Compound; Symmetry; System; Theory; Remark; Result; experimental value
double perovskite barium indium tantalate; -; -; DFT-PBEsol; without LO-TO splitting; maximum zone-center phonon frequency (no LO-TO splitting) 812 cm^-1; -
AlScGa6O12; R-3; -; DFT (r2SCAN); -; "highest Gamma-point phonon wavenumber of the calculated cell 739.6 cm^-1; E_mix (ref. Ga3ScO6 and Ga3AlO6, both R-3) -8.666 meV/atom"; -
Al3NiRh2; P4/mmm; -; hybrid DFT (HSE06); -; mean atomic volume 13 A^3/atom; -
Cd3Sn2SeTe4; R-3m; -; r2SCAN+rVV10; -; mean atomic volume 28 A^3/atom; -
lutetium(III) selenide; R-3c; -; DFT (r2SCAN); -; "length of lattice vector a 7.005 Å; unit-cell edge length c 19.08 Å; volumetric mass density 7.210 g/cm3; average nearest-neighbor distance 2.772 Å; min. NN distance for Lu 2.772 Å"; -
silver aluminum disulfide; P3m1; (0001) in-plane biaxial strain of -1.5%; DFT-PBEsol; -; "E_strained − E_unstrained 4.100 meV/atom; average in-plane normal stress (+ tensile, − compressive) -2.444 GPa"; -
GaTi2; Immm; -; RPA@r2SCAN; -; formation energy -0.4 eV per atom; GaTi2 (P63/mmc): formation enthalpy -117 kJ/mol (give or take 0.015, by high-temperature direct synthesis calorimetry)
aluminium niobate; F-43m; pressurized to 4 GPa; HSE06+BSE; doubtful: the reference from which the result counts may be unsound; binding energy of the first direct exciton 2.801 eV; -
La2CaSiN; P4/mmm; -; DFT-PBEsol; -; formation energy -0.9 eV per atom; -
CaRbCsH4; I4mm; -; DFT-PBEsol; -; me* 0.72 mₑ; -
β-aluminium titanate; -; +2.4% strain applied along the [010] axis; HSE06+BSE; -; "binding energy of the first direct exciton 1.059 eV; energy of the lowest optically active exciton 3.960 eV; refractive index at λ = 589 nm from the Bethe–Salpeter equation 2.053"; unstrained Al2TiO5 (Cmcm): refractive index 2.025 (at 589 nm, least principal value)
PtNiCu2; P4/mmm; -; r2SCAN+rVV10; -; mean atomic volume 12 A^3/atom; -
MgCu4Sn-type Ni4YMg; -; -; PET-OMat-S (machine-learned potential); -; formation energy -0.4 eV per atom; -
GaCoGe; F-43m; -; DFT (r2SCAN); without LO-TO splitting; maximum zone-center phonon frequency (no LO-TO splitting) 226 cm^-1; -
AlLaLi2O4; I-42m; +2.4% (110) biaxial strain, out-of-plane dimension fixed; DFT (LDA); -; "E_strained − E_unstrained 9.935 meV/atom; average in-plane normal stress (+ tensile, − compressive) 6.096 GPa"; -
Mo2CaO4; I4_1/amd; +2.4% strain applied along the [100] axis; DFT (r2SCAN); -; mean atomic volume 12 A^3/atom; -
ordered InTe0.5S0.5; Pmn2_1; +1% strain applied along the [001] axis; DFT-PBEsol; "doubtful: it relaxed to a cell whose proportions differ from the given one's by over 8%; without LO-TO splitting"; maximum zone-center phonon frequency (no LO-TO splitting) 276 cm^-1; -
magnesium niobate; C2/m; -; PBEsol+U; doubtful; hole effective mass (harmonic mean over directions) 2.566 mₑ; -
BaSeI; Immm; -; DFT (r2SCAN); -; mean atomic volume 42 A^3/atom; -
ZrRuNiIn; F-43m; -; WC; -; theoretical E_gap 0.0 eV; -
barium thiosilicate; P2_1/m; -; DSH; -; theoretical direct band gap 4.987 eV; -
ZrTa2NbSi2; Cm; -; DFT-PBEsol; -; mean atomic volume 17 A^3/atom; -
Cu4KP3; R-3m; -; HSE12s; -; N(E) within ~0.2 eV of EF 0.383 states/eV per atom; -
GaBiO2S; P4mm; -; rVV10; -; "hole effective mass (harmonic mean over directions) 0.801 mₑ; GH 39.20 GPa; E_Hill 103.4 GPa; C11 158.4 GPa; C12 106.7 GPa"; -